Simulation summary

Within DFT (LDA), SrGdBi (I4/mmm) is found to have a density of 7.83 g/cm³, an energy above competing phases of 13 meV/atom and a states at Fermi level of 0.99 per eV per atom.
Within DFT (r2SCAN), MgAl2GeN4 (I-42m) is found to have a density of 3.89 g/cm³, an energy above competing phases of 38 meV/atom and a cohesive energy of 5.14 eV/atom.
Within DFT (r2SCAN), Rh2ZrGa (I4/mmm) is found to have a shear modulus of 76 GPa and a Young's modulus of 202 GPa.
Within hybrid DFT (HSE06), PmBi2 (Pnma) (remark: 4f levels left out) is found to have a computed band gap of 0.0 eV.
Within hybrid DFT (HSE06), Hf2ZrN4 (C2/m) is found to have a computed least direct gap of 1.85 eV and a computed band gap with spin-orbit coupling of 1.82 eV.
A (111)-oriented surface of Fe2Al3Si (P4mm) was studied in DFT (r2SCAN), where its surface energy equals 1.9 J/m².
A (100)-oriented surface of Ge3P4 (P-43m) was studied in the study of adsorption in HSE06+D4 (starting from r2SCAN's structures) (remark: at this coverage), where its adsorption energy of C by HSE06+D4 equals 4.68 eV.
A dilute Al impurity in CrB-type YGe was studied in DFT (r2SCAN), where its heat of solution of Al equals -0.05 eV, its heat of solution of Al at saturation equals 0.21 eV and its change of volume by one atom of Al equals 4.1 Å³.
ordered In1.5Ga0.5O3 (R-3) was studied in DFT (r2SCAN), where its electronic permittivity by r2SCAN equals 4.24.
Within r2SCAN+rVV10, a (110)-oriented surface of ordered HgI1.5Br0.5 (Cm) is found to have a surface energy of 0.1 J/m².
A (010)-oriented surface of Ta3GaC (Cmcm) (slab: large) was studied in the study of adsorption in BEEF-vdW (on RPBE's structures), where its spread of the adsorption energy of CO over BEEF-vdW's ensemble equals 0.31 eV.
ruthenium tetracarbonyl (RuC4O4) (Ibam) was studied in hybrid DFT (HSE06), where its computed least direct gap equals 3.14 eV.
Within hybrid DFT (HSE06), barium zincate (BaZnO2) (Cmcm) is found to have a computed least direct gap of 3.87 eV and a computed band gap with spin-orbit coupling of 3.87 eV.
Sr3Ta6Si4O26 (P-62m) was studied in hybrid DFT (HSE06), where its formation energy equals -3.1 eV per atom.
Within DFT (r2SCAN), Cu2GaAlO4 (P-3m1) is found to have a density of 5.74 g/cm³, an energy above competing phases of 11 meV/atom and a cohesive energy of 5.07 eV/atom.
When Zn3Ta2O8 (C2/c) is measured, the band gap is 4.5 eV (powder, UV-Vis diffuse reflectance). Within QSGW, Zn3Ta2O8 (C2/c) is found to have a computed band gap of 7.1 eV.